Computed values

| crystal | symmetry | system | lab value | functional | remark | mean atomic volume [Å^3/atom] |
|---|---|---|---|---|---|---|
| Hg2PoTe | P4/mmm, no. 123 | - | - | MS-B86bl | - | 28.7 |
| LaAg2O4 | I41/a | +1.5% biaxial strain in the (001) plane | - | DFT (r2SCAN) | - | 14.0 |
| tetragonal SrTiO3 | I4/mcm | - | volume 11.84 Å³/atom (diffraction) | DFT (PBEsol) | - | 11.8 |
| Ti2MnFeIr2Al2 | P-4m2 | - | - | PET-OMat-S (machine-learned potential) | - | 13.5 |
| Ni2In-type MnFeGe | - | +2% strain applied along the [1-100] axis | - | MACE-MPA-0 (machine-learned potential) | - | 12.5 |
| Sc2Mn2CSi2 | C2/m | spins ferromagnetic | - | DFT (r2SCAN) | - | 14.1 |
| Sr2FeNbO6 | C2/m, no. 12 | +2.4% strain applied along the [010] axis | - | DFT (PBEsol) | not the ground state | 12.5 |
| Mo5Fe3Ni2 | Cm, no. 8 | under 10 GPa pressure | - | hybrid DFT (HSE06) | - | 13.3 |
| BaCa2GaO4F | I4/mcm, no. 140 | - | - | SevenNet-l3i5+D3(BJ) (machine-learned potential) | - | 13.8 |
| thortveitite-type Sc2Ge2O7 | C2/m | at 9 GPa | - | rigid-ion Morse (force field) | - | 12.0 |
| Sn3Pb3STe5 | Cm, no. 8 | - | - | WC | - | 31.3 |
| Cu2ZnSi2 | C2/m, no. 12 | +1% biaxial strain parallel to (001) | - | MACE-MPA-0 (machine-learned potential) | - | 15.2 |
| Nb3ReS6Se2 | Imm2 | - | - | rVV10 | - | 20.1 |
| ordered In0.25Sc0.75N | R3m, no. 160 | - | - | DFT (r2SCAN) | - | 14.8 |
| CoCuAl6 | P-6m2, no. 187 | - | - | MACE-MPA-0 (machine-learned potential) | - | 14.6 |
| ordered Cd0.25Hg0.25Zn0.5Te | Pm, no. 6 | - | - | DFT (PBEsol) | - | 31.1 |
| GeIrF6 | P3, no. 143 | - | - | DFT (r2SCAN) | - | 12.9 |
| SmO2 | C2/m, no. 12 | - | - | MACE-MPA-0 (machine-learned potential) | - | 14.1 |
| Au2In2Sb | P-3m1, no. 164 | +2% biaxial strain parallel to (0001) | - | SevenNet-0 (machine-learned potential) | - | 25.1 |
| CuAl2O4 spinel | - | -0.5% strain applied along the [001] axis | unstrained CuAl2O4 (Fd-3m): volume 9.40 Å³/atom (diffraction) | DFT (PBEsol) | - | 9.4 |
| ordered Ti1.5Zr0.5BiP | P-6m2, no. 187 | under 5 GPa pressure | - | DFT (r2SCAN) | - | 18.8 |
| Ge2TiCl7F | Cm | - | - | rev-vdW-DF2 | - | 24.5 |
| Zr3W2 | I4/mmm, no. 139 | +1.6% strain applied along the [001] axis | - | HSE03 | - | 20.0 |
| Pd2Co8Ni | C2/m, no. 12 | - | - | DFT (r2SCAN) | - | 11.6 |
| BaAl2ZrO6 | R-3, no. 148 | - | - | revTPSS | - | 14.5 |
| Mg2NiO4 | Imma, no. 74 | - | - | DFT-LDA | - | 9.9 |
| Fe3Al2Sn | P-3m1, no. 164 | - | - | DFT (PBEsol) | - | 12.5 |
| ordered AsGaS1.5Te1.5 | R3m, no. 160 | - | - | r²SCAN+rVV10 | - | 23.3 |
| Ba2IrNiZn6 | R-3m | +1% uniaxial strain along [1-100] | - | DFT (r2SCAN) | - | 21.6 |
| ordered Ga0.6Al0.4As | I-4m2, no. 119 | +1.5% strain applied along the [100] axis | - | GFN1-xTB (tight binding) | - | 23.2 |
| B2 RhIn | - | - | volume 16.32 Å³/atom (diffraction) | DFT (r2SCAN) | - | 16.5 |
| GdIn2 | P6/mmm, no. 191 | - | - | DFT (PBEsol) | - | 24.7 |